Calculated properties

formula	symmetry	case	method	remark	result	observed
CaCuAlSb2	P3m1, #156	(0001) biaxial strain, ε = -0.75%	SevenNet-0 (machine-learned potential)	-	volume 26 Å³ per atom	-
SnPbSi	Pm, #6	-	DFT-LDA	-	density of states N(E) averaged over approximately E_F ± 0.4 eV 0.202 states/eV per atom	-
LiAg2Al	Fm-3m, #225	-	GGA-PBE	-	volume 16 Å³ per atom	volume = 15.74 Å³/atom (diffraction)
B4Sb3P	P-43m	-	PET-OMAD-S (machine-learned potential)	without LO-TO splitting	highest phonon wavenumber at q = 0 (without LO–TO splitting) 662 cm⁻¹	-
ScPb2TaO6	Amm2, #38	(010) biaxial strain, ε_∥ = +3.6%, ε_⊥ = 0	HSE	-	computed E_g^dir 4.159 eV	-
alpha-lanthanum sesquisulfide	-	-	GGA-PBE	-	computed E_g^dir 0.895 eV	La2S3 (γ, Th3P4-defect structure, I-43d): optical gap = 2.9 eV
HfZr3O8	I-42m	-	HSEsol	-	computed E_g^dir 5.772 eV	-
GaAlAsSb	R3m, #160	sheared by +3% between the [1-100] and [11-20] axes	SevenNet-l3i5+D3(BJ) (machine-learned potential)	without LO-TO splitting	highest phonon wavenumber at q = 0 (without LO–TO splitting) 313 cm⁻¹	-
PbSi4C5	R3m	-	GGA-PBE	-	ΔE_f 0.3 eV atom⁻¹	-
TaMoN2	P4/mmm, #123	-	GGA-PBEsol	-	mass density 12.41 g/cm3; mean nearest-neighbour (NN) spacing 2.159 Å; length of lattice vector a 3.074 Å; c-axis length 4.319 Å; mean Mo-site bond distance (CN = 6) 2.169 Å	-
anti-CdI2-type tungsten semicarbide	-	(0001) biaxial strain, ε_∥ = +1.6%, ε_⊥ = 0	GGA-PBEsol	without LO-TO splitting	highest phonon wavenumber at q = 0 (without LO–TO splitting) 623 cm⁻¹	-
BaCa2F6	P-3m1, #164	-	HSE03	-	computed E_g^dir 8.874 eV	-
Cs2Ag4Cl4IBr	Pm, #6	-	HSE06@PBE	-	computed E_g^dir 3.379 eV	-
ZnPdAl2	Fm-3m	-	GGA-PBE	-	computed E_g 0.0 eV	-
TiO2	Pnma	-	SevenNet-0 (machine-learned potential)	-	volume 17 Å³ per atom	TiO2 (P42/mnm): volume = 10.41 Å³/atom (diffraction)
SnSSe	-	sheet, both in-plane lattice constants changed by +4.8%	GGA-PBEsol	without LO-TO splitting	highest phonon wavenumber at q = 0 (without LO–TO splitting) 294 cm⁻¹	-
Mo2Fe	Fmmm, #69	-	r²SCAN	-	net spin moment 0.8 Bohr magnetons per atom	-
yttrium tantalate	P-4m2, #115	-	MACE-MPA-0+D3(BJ) (machine-learned potential)	without LO-TO splitting	highest phonon wavenumber at q = 0 (without LO–TO splitting) 672 cm⁻¹	YTaO4 (C2/c): highest zone-centre phonon = 825 cm⁻¹ (powder, Raman at room temperature)
NaSbSe2	R-3m, #166	-	MACE-MPA-0 (machine-learned potential)	-	volume 27 Å³ per atom	-
TeMoO6	P4/mbm, #127	-	DFT-LDA	-	ΔE_f -1.6 eV atom⁻¹	-
NbZr3O8	R-3m, #166	pressurized to 5 GPa	SevenNet-0 (machine-learned potential)	-	volume 11 Å³ per atom	-
WMo2ReS8	Pmm2, #25	under uniaxial strain of +1.2% in the [010] direction	rev-vdW-DF2	-	length of lattice vector a 3.152 Å; cell parameter along the b axis 12.48 Å; c-axis length 5.488 Å; mass density 6.296 g/cm3; mean nearest-neighbour (NN) spacing 2.404 Å; distance from tungsten to the closest atom in its first coordination shell 2.411 Å	-
CuZnF3	Cmcm, #63	pressurized to 16 GPa	GGA-PBE	doubtful	density of states N(E) averaged over approximately E_F ± 0.2 eV 0.179 states/eV per atom	-
Ba4PbSn5O15	P4/mmm	+4.5% shear strain between [100] and [001]	r²SCAN	-	mean nearest-neighbour (NN) spacing 2.217 Å; distance from barium to the closest atom in its first coordination shell 2.859 Å; maximum first-shell Ba–neighbour separation r_max 2.990 Å	-
cubic SrSnO3	Pm-3m	-	LAK	-	electron band mass 0.24 m0	-
Mg6SiO8	P63mc, #186	-	GGA-PBEsol	-	mass density 2.411 g/cm3; mean nearest-neighbour (NN) spacing 1.830 Å; length of lattice vector a 6.740 Å; c-axis length 10.57 Å; mean Mg-site bond distance (CN = 2) 1.967 Å	-
TaRuO4	Pmmm, #47	-	SCAN	doubtful: the average over energy may be far from the value at the Fermi level itself, and can even change the other way	density of states N(E) averaged over approximately E_F ± 0.4 eV 0.508 states/eV per atom	-
B6N5P	R32, #155	pressurized to 1 GPa	rev-vdW-DF2	-	length of lattice vector a 4.568 Å; c-axis length 19.90 Å; mass density 2.298 g/cm3; mean nearest-neighbour (NN) spacing 1.500 Å; distance from boron to the closest atom in its first coordination shell 1.423 Å; maximum first-shell B–neighbour separation r_max 1.524 Å	-
PdCrO2	C2/m, #12	(001) biaxial strain, ε = -1%	PET-OMat-S (machine-learned potential)	doubtful	volume 12 Å³ per atom	-
Bi2S3	-	sheet	GGA-PBE	-	mean nearest-neighbour (NN) spacing 2.796 Å; vertical distance between the top and bottom atoms 6.639 Å; length of lattice vector a 4.049 Å; average distance from the S site to its first coordination shell 2.873 Å	-
SnSiGe2	Cm, #8	-	GFN1-xTB (tight binding)	-	volume 25 Å³ per atom	-
WPdSi	Pnma	+2% biaxial strain in the (001) plane	PET-MAD-S 1.6 (machine-learned potential)	doubtful: it relaxed to a cell whose proportions differ from the given one's by over 8%	strain energy 8.250 meV per atom; ⟨σ_∥⟩ (tension positive) 4.468 GPa	-